{"compound": "InGaN2", "space_group": "Cm", "system": "-1.5% uniaxial strain along [001]", "method": "r²SCAN+D3(BJ)", "calculated smallest direct gap [eV]": 0.875, "expt.": "In0.5Ga0.5N (alloy, wurtzite, P63mc): band gap = 1.75 eV (film, 295 K, optical absorption)"}
{"compound": "Ba6SiN2Te", "space_group": "#187", "method": "GGA-PBEsol", "calculated smallest direct gap [eV]": 0.404}
{"compound": "ordered W0.75Mo0.25Se2", "space_group": "#187", "system": "+0.75% uniaxial deformation along [1-100]", "method": "GFN1-xTB (tight binding)", "calculated smallest direct gap [eV]": 1.267}
{"compound": "AlInO3", "space_group": "#194", "system": "in the InGaO3 lattice", "method": "GW (G0W0 from PBEsol)", "calculated smallest direct gap [eV]": 3.832}
{"compound": "GeSi2", "space_group": "I-4m2", "method": "PBE0@PBE", "calculated smallest direct gap [eV]": 1.736}
{"compound": "InB2N3", "space_group": "#42", "method": "rev-vdW-DF2", "calculated smallest direct gap [eV]": 2.998}
{"compound": "S", "space_group": "#154", "method": "r²SCAN+D3(BJ)", "calculated smallest direct gap [eV]": 2.404}
{"compound": "cubic perovskite TaAgO3", "system": "in the KTaO3 lattice", "method": "GW (G0W0 from PBE)", "calculated smallest direct gap [eV]": 3.506}